Simulation summary

Within DFT (r2SCAN), η-TiNi3 (space group P63/mmc) is found to have a Drude plasma frequency of 1.99 eV, a root-mean-square Fermi velocity of 3.12 ×10⁵ m/s, a ρλ of 48.0 ×10⁻¹⁶ Ω m², a minimum plasma frequency of 1.87 eV, an ωp,max of 2.21 eV and a product of resistivity and electron mean free path along the most favourable axis of 33.2 ×10⁻¹⁶ Ω m².

cubic HfFe4Sn (space group F-43m, No. 216) was studied in DFT (r2SCAN), where its Drude plasma frequency equals 2.47 eV, its root-mean-square Fermi velocity equals 1.71 ×10⁵ m/s, its ρλ equals 16.4 ×10⁻¹⁶ Ω m² and its degree of transport spin polarisation equals 25 %.

When LaH2 (Fm-3m) is measured, the plasma energy is 3.88 eV (film, ellipsometry). cubic LaH2 was studied in DFT (r2SCAN), where its Drude plasma frequency equals 3.97 eV, its root-mean-square Fermi velocity equals 5.47 ×10⁵ m/s and its ρλ equals 17.3 ×10⁻¹⁶ Ω m².

Within DFT (r2SCAN), cubic Ra2EuTeO6 (space group Fm-3m, No. 225) is found to have a Drude plasma frequency of 0.51 eV, a root-mean-square Fermi velocity of 1.49 ×10⁵ m/s, a ρλ of 479 ×10⁻¹⁶ Ω m² and a degree of transport spin polarisation of 33 %.

Within DFT (r2SCAN), tetragonal YCo2Rh2B4 (space group P42mc, No. 105) is found to have a Drude plasma frequency of 1.69 eV, a root-mean-square Fermi velocity of 2.10 ×10⁵ m/s, a ρλ of 43.1 ×10⁻¹⁶ Ω m², a minimum plasma frequency of 0.94 eV, an ωp,max of 1.95 eV and a product of resistivity and electron mean free path along the most favourable axis of 34.4 ×10⁻¹⁶ Ω m².

tetragonal Mg2PdAu (space group P4/mmm, No. 123) was studied in DFT (r2SCAN), where its Drude plasma frequency equals 7.75 eV, its root-mean-square Fermi velocity equals 11.2 ×10⁵ m/s, its ρλ equals 9.49 ×10⁻¹⁶ Ω m², its minimum plasma frequency equals 7.75 eV, its ωp,max equals 7.77 eV and its product of resistivity and electron mean free path along the most favourable axis equals 9.36 ×10⁻¹⁶ Ω m².

hexagonal Ba3AuIn3Ge2 (space group P-62m, No. 189) was studied in DFT (r2SCAN), where its Drude plasma frequency equals 2.43 eV, its root-mean-square Fermi velocity equals 4.37 ×10⁵ m/s, its ρλ equals 41.7 ×10⁻¹⁶ Ω m², its minimum plasma frequency equals 2.10 eV, its ωp,max equals 2.99 eV and its product of resistivity and electron mean free path along the most favourable axis equals 30.0 ×10⁻¹⁶ Ω m².

Within DFT (r2SCAN), VCo2Ni5 (space group Fmm2) is found to have a Drude plasma frequency of 2.99 eV, a root-mean-square Fermi velocity of 1.91 ×10⁵ m/s, a ρλ of 13.1 ×10⁻¹⁶ Ω m², a minimum plasma frequency of 2.81 eV, an ωp,max of 3.22 eV and a product of resistivity and electron mean free path along the most favourable axis of 11.7 ×10⁻¹⁶ Ω m².

pyrite-type OsO2 was studied in DFT (r2SCAN), where its Drude plasma frequency equals 3.20 eV, its root-mean-square Fermi velocity equals 2.85 ×10⁵ m/s and its ρλ equals 14.8 ×10⁻¹⁶ Ω m².

cubic Mg3W2Al18 (space group Fd-3m, No. 227) was studied in DFT (r2SCAN), where its Drude plasma frequency equals 2.06 eV, its root-mean-square Fermi velocity equals 3.37 ×10⁵ m/s and its ρλ equals 42.5 ×10⁻¹⁶ Ω m².

Within DFT (r2SCAN), Cu3Si (space group Pmmm) is found to have a Drude plasma frequency of 7.71 eV, a root-mean-square Fermi velocity of 9.38 ×10⁵ m/s, a ρλ of 8.04 ×10⁻¹⁶ Ω m², a minimum plasma frequency of 6.85 eV, an ωp,max of 8.16 eV and a product of resistivity and electron mean free path along the most favourable axis of 7.11 ×10⁻¹⁶ Ω m².

tetragonal TiGeTe (space group P4/nmm, No. 129) was studied in r2SCAN+rVV10, where its Drude plasma frequency equals 2.96 eV, its root-mean-square Fermi velocity equals 5.31 ×10⁵ m/s, its ρλ equals 31.4 ×10⁻¹⁶ Ω m², its minimum plasma frequency equals 1.13 eV, its ωp,max equals 3.53 eV and its product of resistivity and electron mean free path along the most favourable axis equals 22.5 ×10⁻¹⁶ Ω m².